Calculated properties

Formula  Space group  System  Theory  Remark  Volume per atom [A^3/atom]  observed
trigonal Co3CdMg2O6  No. 156  -  CHGNet 0.3.0 (machine-learned potential)  -  10.4  -
tetragonal Ga3P2Bi  No. 119  -  LDA  -  23.2  -
K2PdCl4  P4/mmm  +3.6% biaxial strain in the (100) plane  PET-OMAD-S (machine-learned potential)  -  30.2  unstrained K2PdCl4 (P4/mmm): volume = 28.77 Å³/atom (diffraction)
ε-Ti2N  No. 136  ε_biax = -2.4% in the (001) plane  LDA  -  11.4  unstrained Ti2N (P42/mnm): volume = 12.37 Å³/atom (diffraction)
ZrTiWSi6  P2  +0.75% biaxial strain in the (001) plane  PBEsol  -  14.6  -
monoclinic GeSi2N4  No. 11  -  PBEsol  -  11.2  -
Sc3AlN4  R-3m  -  LDA  -  10.2  -
rhombohedral RuMn3Ge4  No. 146  P = 4 GPa  PET-OMat-S (machine-learned potential)  -  13.6  -
trigonal BaI2  No. 164  -  PBEsol+D3(BJ)  -  46.8  BaI2 (Pnma): volume = 42.18 Å³/atom (diffraction)
hexagonal Mg2TeSe  No. 187  -  PBEsol  -  23.0  -
2H-SnS2  No. 164  -  PBE+D3(BJ)  -  22.5  -
monoclinic GeSiN2O  No. 9  -  PBE  -  13.2  -
hexagonal InBGe  No. 194  -  PET-OMAD-S (machine-learned potential)  -  18.6  -
tetragonal Zr3HfS8  No. 121  P = 1.5 GPa  PBEsol  -  19.8  -
rhombohedral AgOs2LiO6  No. 155  -  PET-OMat-S (machine-learned potential)  -  11.0  -
tetragonal Pb2CdMgO4  No. 107  ε_biax = -0.8% in the (001) plane  r2SCAN+rVV10  -  17.4  -
trigonal VBr2  No. 164  -  LDA  not the ground state  23.5  -
monoclinic In3Sc2Y3N8  No. 8  ε_biax = +2% in the (010) plane  r2SCAN  -  13.5  -
MnN  P63mc  -  PBE  -  10.0  -
hcp Zn  No. 194  [0001] axis strained uniaxially by +1%  r2SCAN  -  14.5  unstrained Zn (P63/mmc): volume = 15.21 Å³/atom (diffraction)
orthorhombic WTaO5  No. 38  ε_biax = +4.5% in the (100) plane  PET-OMAD-S (machine-learned potential)  -  14.6  -
orthorhombic PdLu4Ge8  No. 25  P = 2.5 GPa  CHGNet 0.3.0 (machine-learned potential)  -  19.4  -
tetragonal Al4CuIr  No. 123  -  PBEsol  -  16.5  -
MgVPI  P4/mmm  -  PBE  -  21.5  -
cubic ZrO  -  -  PBEsol  -  11.7  volume = 12.33 Å³/atom (diffraction)
Ag  -  -  EAM (force field)  -  17.1  volume = 17.05 Å³/atom (293 K, diffraction)
Si5C3Ge2  Imm2  -  r2SCAN  doubtful: it relaxed to a cell whose proportions differ from the given one's by over 8%  13.8  -
collapsed tetragonal Fe2CaAs2  -  ε_biax = -1.6% in the (110) plane  PBEsol  -  15.4  -
trigonal Al2Cu2Ag2Au3  No. 156  -  SevenNet-0 (machine-learned potential)  -  15.9  -
cubic fluorite SnO2  -  -  PBE  -  11.4  SnO2 (P42/mnm): volume = 11.92 Å³/atom (diffraction)
HfVSiGe  Cm  -  TPSS  doubtful  15.6  -
rhombohedral LaSb5O12  No. 166  ε_biax = +1.2% in the (0001) plane  PBEsol  -  14.4  unstrained LaSb5O12 (R-3m): volume = 13.96 Å³/atom (293 K, diffraction)